Boltzmann equation in r2SCAN run on B2AsP (I-42d) finished: share of the lattice thermal conductivity that is tunnelling between modes at 300 K by the Boltzmann equation in r2SCAN = 0.09 %, ratio of the best direction's lattice thermal conductivity to the worst's at 300 K by the Boltzmann equation in r2SCAN = 1.00, lattice thermal conductivity in its worst direction at 300 K by the Boltzmann equation in r2SCAN = 262.92 W/(m K), mean width of the phonons, as a share of their frequency, at 300 K by the Boltzmann equation in r2SCAN = 0.12 %, mean lattice thermal conductivity in r2SCAN at 300 K = 263.0 W/(m K)
Boltzmann equation in r2SCAN+rVV10 run on GeSbScTe4 (Pnma) finished: share of the lattice thermal conductivity that is tunnelling between modes at 300 K by the Boltzmann equation in r2SCAN = 9.00 %, ratio of the best direction's lattice thermal conductivity to the worst's at 300 K by the Boltzmann equation in r2SCAN = 6.36, lattice thermal conductivity in its worst direction at 300 K by the Boltzmann equation in r2SCAN = 0.35 W/(m K), mean width of the phonons, as a share of their frequency, at 300 K by the Boltzmann equation in r2SCAN = 2.00 %, mean lattice thermal conductivity at 300 K by the Boltzmann equation in r2SCAN = 1.00 W/(m K)
Boltzmann equation in r2SCAN run on Sc2Ti2O7 (C2/m) finished: share of the lattice thermal conductivity that is tunnelling between modes at 300 K by the Boltzmann equation in r2SCAN = 8.20 %, ratio of the best direction's lattice thermal conductivity to the worst's at 300 K by the Boltzmann equation in r2SCAN = 1.18, lattice thermal conductivity in its worst direction at 300 K by the Boltzmann equation in r2SCAN = 6.42 W/(m K), mean width of the phonons, as a share of their frequency, at 300 K by the Boltzmann equation in r2SCAN = 2.92 %, mean lattice thermal conductivity at 300 K by the Boltzmann equation in r2SCAN = 6.87 W/(m K), mean lattice thermal conductivity in r2SCAN at 300 K in grains of 20 nm = 3.2 W/(m K)
Boltzmann equation in r2SCAN run on YAlO3 (Pnma) finished: share of the lattice thermal conductivity that is tunnelling between modes at 300 K by the Boltzmann equation in r2SCAN = 5.36 %, ratio of the best direction's lattice thermal conductivity to the worst's at 300 K by the Boltzmann equation in r2SCAN = 1.26, lattice thermal conductivity in its worst direction at 300 K by the Boltzmann equation in r2SCAN = 9.74 W/(m K), mean width of the phonons, as a share of their frequency, at 300 K by the Boltzmann equation in r2SCAN = 1.53 %, mean lattice thermal conductivity at 300 K by the Boltzmann equation in r2SCAN = 11.29 W/(m K); vs experiment: thermal conductivity = 11 W/(m K) (orthorhombic)
Boltzmann equation in r2SCAN run on wurtzite AlN (P63mc) finished: share of the lattice thermal conductivity that is tunnelling between modes at 300 K by the Boltzmann equation in r2SCAN = 0.03 %, ratio of the best direction's lattice thermal conductivity to the worst's at 300 K by the Boltzmann equation in r2SCAN = 1.12, lattice thermal conductivity in its worst direction at 300 K by the Boltzmann equation in r2SCAN = 311.56 W/(m K), mean width of the phonons, as a share of their frequency, at 300 K by the Boltzmann equation in r2SCAN = 0.19 %, mean lattice thermal conductivity at 300 K by the Boltzmann equation in r2SCAN = 336.82 W/(m K), mean lattice thermal conductivity in r2SCAN at 300 K in grains of 20 nm = 36.5 W/(m K); vs experiment: thermal conductivity = 2.85 W/(cm K) (wurtzite, 300 K, highest measured value)
Boltzmann equation in r2SCAN+rVV10 run on wurtzite magnesium telluride finished: share of the lattice thermal conductivity that is tunnelling between modes at 300 K by the Boltzmann equation in r2SCAN = 0.00 %, ratio of the best direction's lattice thermal conductivity to the worst's at 300 K by the Boltzmann equation in r2SCAN = 1.21, lattice thermal conductivity in its worst direction at 300 K by the Boltzmann equation in r2SCAN = 12.61 W/(m K), mean width of the phonons, as a share of their frequency, at 300 K by the Boltzmann equation in r2SCAN = 0.90 %, mean lattice thermal conductivity at 300 K by the Boltzmann equation in r2SCAN = 13.48 W/(m K), mean lattice thermal conductivity in r2SCAN with dispersion forces at 300 K in grains of 20 nm = 2.8 W/(m K)
Boltzmann equation in r2SCAN run on BeMgS2 (I-42d) finished: share of the lattice thermal conductivity that is tunnelling between modes at 300 K by the Boltzmann equation in r2SCAN = 1.00 %, ratio of the best direction's lattice thermal conductivity to the worst's at 300 K by the Boltzmann equation in r2SCAN = 1.19, lattice thermal conductivity in its worst direction at 300 K by the Boltzmann equation in r2SCAN = 21.43 W/(m K), mean width of the phonons, as a share of their frequency, at 300 K by the Boltzmann equation in r2SCAN = 0.60 %, mean lattice thermal conductivity in r2SCAN at 300 K = 24.2 W/(m K)
Boltzmann equation in r2SCAN+rVV10 run on Al6Sb4Te3 (R3) finished: share of the lattice thermal conductivity that is tunnelling between modes at 300 K by the Boltzmann equation in r2SCAN = 0.70 %, ratio of the lattice thermal conductivity in r2SCAN with dispersion forces at 300 K in the best direction to that in the worst = 1, lattice thermal conductivity in r2SCAN with dispersion forces at 300 K in the worst direction = 9.46 W/(m K), mean width of the phonons, as a share of their frequency, in r2SCAN with dispersion forces at 300 K = 0.4 %, mean lattice thermal conductivity at 300 K by the Boltzmann equation in r2SCAN = 9.66 W/(m K)
Boltzmann equation in r2SCAN+rVV10 run on 2H-tungsten(IV) sulfide (P6_3/mmc) finished: share of the lattice thermal conductivity that is tunnelling between modes at 300 K by the Boltzmann equation in r2SCAN = 0.02 %, ratio of the best direction's lattice thermal conductivity to the worst's at 300 K by the Boltzmann equation in r2SCAN = 52.30, lattice thermal conductivity in its worst direction at 300 K by the Boltzmann equation in r2SCAN = 3.85 W/(m K), mean width of the phonons, as a share of their frequency, at 300 K by the Boltzmann equation in r2SCAN = 0.13 %, mean lattice thermal conductivity in r2SCAN with dispersion forces at 300 K = 135.6 W/(m K); vs experiment: thermal conductivity = 53 W/(m K) (bilayer)
Boltzmann equation in r2SCAN run on Ag2InAlO4 (P-3m1) finished: share of the lattice thermal conductivity that is tunnelling between modes at 300 K by the Boltzmann equation in r2SCAN = 1.43 %, ratio of the best direction's lattice thermal conductivity to the worst's at 300 K by the Boltzmann equation in r2SCAN = 1.26, lattice thermal conductivity in its worst direction at 300 K by the Boltzmann equation in r2SCAN = 14.32 W/(m K), mean width of the phonons, as a share of their frequency, at 300 K by the Boltzmann equation in r2SCAN = 1.93 %, mean lattice thermal conductivity at 300 K by the Boltzmann equation in r2SCAN = 15.57 W/(m K)
Boltzmann equation in r2SCAN+rVV10 run on CsNdS2 (P6_3/mmc) finished: share of the lattice thermal conductivity that is tunnelling between modes at 300 K by the Boltzmann equation in r2SCAN = 2.00 %, ratio of the best direction's lattice thermal conductivity to the worst's at 300 K by the Boltzmann equation in r2SCAN = 1.79, lattice thermal conductivity in its worst direction at 300 K by the Boltzmann equation in r2SCAN = 2.26 W/(m K), mean width of the phonons, as a share of their frequency, at 300 K by the Boltzmann equation in r2SCAN = 1.70 %, mean lattice thermal conductivity in r2SCAN with dispersion forces at 300 K = 3.45 W/(m K)
Boltzmann equation in r2SCAN run on NiPtS2 (P4_2/m) finished: share of the lattice thermal conductivity that is tunnelling between modes at 300 K by the Boltzmann equation in r2SCAN = 0.53 %, ratio of the best direction's lattice thermal conductivity to the worst's at 300 K by the Boltzmann equation in r2SCAN = 1.26, lattice thermal conductivity in its worst direction at 300 K by the Boltzmann equation in r2SCAN = 21.55 W/(m K), mean width of the phonons, as a share of their frequency, at 300 K by the Boltzmann equation in r2SCAN = 0.34 %, mean lattice thermal conductivity in r2SCAN at 300 K = 23.4 W/(m K)
Boltzmann equation in r2SCAN run on GaGeLiP2S2Zn (P-4) finished: share of the lattice thermal conductivity that is tunnelling between modes at 300 K by the Boltzmann equation in r2SCAN = 1.66 %, mean width of the phonons, as a share of their frequency, in r2SCAN at 300 K = 0.7 %
Boltzmann equation in r2SCAN run on half-Heusler titanium cobalt antimonide finished: share of the lattice thermal conductivity that is tunnelling between modes at 300 K by the Boltzmann equation in r2SCAN = 0.00 %, ratio of the best direction's lattice thermal conductivity to the worst's at 300 K by the Boltzmann equation in r2SCAN = 1.00, lattice thermal conductivity in its worst direction at 300 K by the Boltzmann equation in r2SCAN = 24.97 W/(m K), mean width of the phonons, as a share of their frequency, at 300 K by the Boltzmann equation in r2SCAN = 0.40 %, mean lattice thermal conductivity at 300 K by the Boltzmann equation in r2SCAN = 24.97 W/(m K); vs experiment: thermal conductivity = 19 W/(m K) (polycrystal, 295 K)
Boltzmann equation in r2SCAN run on Be2PtS3 (P-4m2) finished: share of the lattice thermal conductivity that is tunnelling between modes at 300 K by the Boltzmann equation in r2SCAN = 0.18 %, ratio of the best direction's lattice thermal conductivity to the worst's at 300 K by the Boltzmann equation in r2SCAN = 5.53, lattice thermal conductivity in its worst direction at 300 K by the Boltzmann equation in r2SCAN = 11.08 W/(m K), mean width of the phonons, as a share of their frequency, at 300 K by the Boltzmann equation in r2SCAN = 0.32 %, mean lattice thermal conductivity in r2SCAN at 300 K = 44.5 W/(m K)
Boltzmann equation in r2SCAN run on Cs2GePb (I-42d) finished: share of the lattice thermal conductivity that is tunnelling between modes at 300 K by the Boltzmann equation in r2SCAN = 52.00 %, ratio of the best direction's lattice thermal conductivity to the worst's at 300 K by the Boltzmann equation in r2SCAN = 1.10, lattice thermal conductivity in its worst direction at 300 K by the Boltzmann equation in r2SCAN = 0.18 W/(m K), mean width of the phonons, as a share of their frequency, at 300 K by the Boltzmann equation in r2SCAN = 6.80 %, mean lattice thermal conductivity in r2SCAN at 300 K = 0.19 W/(m K)